C₃H₅N₃O₄ (space group Cc) by rVV10 → average volume per atom 9.3 Å³ per atom; vs experimental value: volume 9.47 Å³/atom (173 K, diffraction)